[DFT-LDA] Hf-doped layered hexagonal AlN with charge-compensating cation vacancies (Hf on 18.8%, vacancies on 6.25% of cation sites), layers held flat, relaxed lattice parameters and positions (zero stress), one Al36Hf9N48 SQS, no configurational averaging (remark: not checked against measurements): a = 3.362 Å, cell length c = 4.230 Å
[r2SCAN meta-GGA] WSi2 [I4/mmm], C11b structure, at a constant hydrostatic tensile stress of 2 GPa: lattice constant a = 3.221 Å, cell length c = 7.819 Å; vs observed: WSi2 (I4/mmm) at ambient pressure: a = 3.214, c = 7.83 Å (diffraction)
[r²SCAN+rVV10] wurtzite ZnO with Be on 8.33% of the cation sites, (0001) film at -3% biaxial strain, one quasi-random Zn44Be4O48 cell (remark: not checked against measurements): a = 3.083 Å, cell length c = 5.272 Å
[DFT (PBEsol)] rutile TiO2 with 2 Al for Ti and 1 O vacancy in 16 formula units, lowest arrangement found, (100) film clamped to the lattice of RuO2, space group P1, the ideal rutile cell's axes (remark: not checked against measurements; the rutile cell can't hold a distortion that may lower it): lattice constant a = 4.523 Å, lattice parameter b = 4.466 Å, unit-cell dimension c = 3.094 Å, cell volume per formula unit = 31.24 Å3, maximum deviation from 90° of the angles between lattice vectors = 1.0 deg
[DFT (PBEsol)] body-centered cubic Nb: lattice constant a = 3.272 Å; vs observed: a = 3.301 Å (bcc, 298 K)
[r²SCAN+rVV10] rock-salt MgO supercell with 1 of its 16 Mg atoms replaced by Be, Cm phase, (001) film biaxially strained by -2%, pseudocubic setting with a ≤ b (remark: not checked against measurements): lattice constant a = 4.091 Å, lattice parameter b = 4.091 Å, unit-cell dimension c = 4.228 Å, cell volume per formula unit = 17.69 Å3, maximum deviation from 90° of the angles between lattice vectors = 0.2 deg
[HSE06 hybrid DFT] polar orthorhombic (Pca21) Hf0.5Zr0.5O2 with Fe on 18.8% of the cation sites and compensating vacancies on 4.69% of the O sites, relaxed lattice parameters and positions (zero stress), one Hf13Zr13Fe6O61 SQS, no configurational averaging (remark: not checked against measurements; an electronic state is unsure): a = 5.213 Å, lattice constant b = 5.021 Å, cell length c = 5.057 Å
[DFT-LDA] anatase TiO2, (001) film at +2% biaxial strain, space group I41/amd, the ideal anatase cell's axes a ≤ b (remark: not checked against measurements): lattice constant a = 3.817 Å, lattice parameter b = 3.817 Å, unit-cell dimension c = 9.193 Å, cell volume per formula unit = 33.49 Å3
[r2SCAN meta-GGA] Lu2Ni2In [P4/mbm]: lattice constant a = 7.256 Å, cell length c = 3.527 Å
[r²SCAN+rVV10] zinc blende Al0.83Sc0.17N with Gd on 2.08% of the cation sites, stress-free, one quasi-random Al39Sc8GdN48 cell (remark: not checked against measurements): a = 4.468 Å
[DFT (PBEsol)] stage-1 LiC6: lattice constant a = 4.3095 Å, cell length c = 3.6602 Å; vs observed: a = 4.32, c = 3.7 Å (in situ neutron powder diffraction)
[DFT-LDA] anatase TiO2 with 2 Sc for Ti and 1 O vacancy in 8 formula units, lowest arrangement found, stress-free, space group P1, the ideal anatase cell's axes a ≤ b (remark: not checked against measurements; the anatase cell is probably only metastable; the anatase cell is partly reconstructed): lattice constant a = 3.460 Å, lattice parameter b = 3.621 Å, unit-cell dimension c = 10.562 Å, cell volume per formula unit = 31.91 Å3, maximum deviation from 90° of the angles between lattice vectors = 14.8 deg
[DFT-LDA] BaSnO3 in its perovskite form, I4/mcm film in (001) orientation, strained -1% along both in-plane directions, a ≤ b in the pseudocubic basis (remark: not checked against measurements; functionals give different space groups): lattice constant a = 4.044 Å, lattice parameter b = 4.044 Å, unit-cell dimension c = 4.120 Å, cell volume per formula unit = 67.38 Å3, mean metal–anion–metal bridging angle between octahedra = 174.0 deg
[r²SCAN+rVV10] rutile TiO2 with 1 Be for Ti and 1 interstitial Be in 8 formula units, lowest arrangement found, stress-free, space group P1, the ideal rutile cell's axes a ≤ b (remark: not checked against measurements; the rutile cell is partly reconstructed): lattice constant a = 4.581 Å, lattice parameter b = 4.665 Å, unit-cell dimension c = 2.916 Å, cell volume per formula unit = 31.15 Å3, maximum deviation from 90° of the angles between lattice vectors = 0.3 deg
[DFT-LDA] AlN (wurtzite), Gd content 16.7% of cation sites, (0001) film, equibiaxial strain -2%, one SQS realization, cell contents Al40Gd8N48 (remark: not checked against measurements): a = 3.144 Å, cell length c = 5.144 Å
[r²SCAN+rVV10] GaN (wurtzite), B content 8.33% of cation sites, (0001) film, equibiaxial strain -3%, one SQS realization, cell contents Ga44B4N48 (remark: not checked against measurements): a = 3.031 Å, cell length c = 5.171 Å